We ran HISS on the (101) surface of Co3PdNi2 (space group P4/mmm) (9.8 Å film) and found that its magnetic moment per atom is 1.36 μB/atom.
When tetragonal CoNi3 (space group P4/mmm) is calculated with LDA, the magnetic moment per atom is 0.86 μB/atom. In experiments on CoNi3 (alloy, Fm-3m), the saturation moment per atom is 0.9625 μB (magnetic induction).
When a (001)-cut slab of Fe4Al3 (about 10 Å thick ({100} on the underlying cubic axes), with Si for the outermost Al) is calculated with PBEsol, the magnetic moment per atom is 1.21 μB/atom.
We ran optPBE-vdW on a (110)-cut slab of Mn2As (about 8 Å thick, with Co for the outermost Mn) (remark: doubtful) and found that its magnetic moment per atom is 0.59 μB/atom.
When cubic TiMnFeAl (space group F-43m) is calculated with MS2, the magnetic moment per atom is 0.50 μB/atom.
When Al2MnWO8 (space group Cmmm) is calculated with PBEsol, the magnetic moment per atom is 0.25 μB/atom.
We ran HSE06 on a sheet of CrClBr2 (space group C2/m) (1 layer) and found that its magnetic moment per atom is 0.75 μB/atom.
We ran LDA on TiCl2I (space group Cmcm) (remark: doubtful: the cell's symmetry or starting geometry may have kept it from a lower structure) and found that its magnetic moment per atom is 0.03 μB/atom.
We ran HSE06 on the (100) face of tetragonal Co8Sn (space group I4/mmm) (11.3 Å film) (remark: doubtful: the run may have ended in a false, metastable or unconverged electronic or spin state) and found that its magnetic moment per atom is 1.67 μB/atom.
When trigonal InSnCrF6 (space group P3) is calculated with r2SCAN+rVV10 (remark: doubtful), the magnetic moment per atom is 0.33 μB/atom.
We ran AM05 on Fe7Co (space group Fm-3m) and found that its magnetic moment per atom is 0.00 μB/atom.
When V3WO8 (space group Immm) is calculated with PBEsol, the magnetic moment per atom is 0.38 μB/atom.
We ran PBEsol on the (11-20) face of hexagonal ZrCrAlC (space group P-6m2) (6.1 Å film) and found that its magnetic moment per atom is 0.27 μB/atom.
When a (11-20) film of Ni2AgIn2 (about 9 Å thick, with Co for the outermost Ag) is calculated with HSE06, the magnetic moment per atom is 0.21 μB/atom.
When the (100) face of monoclinic Co2Ag2Cu3 (space group C2/m) (8.5 Å film) is calculated with optPBE-vdW, the magnetic moment per atom is 0.50 μB/atom.
We ran HSE06 on Ca2MgCoS4 (space group Pmm2) and found that its magnetic moment per atom is 0.37 μB/atom.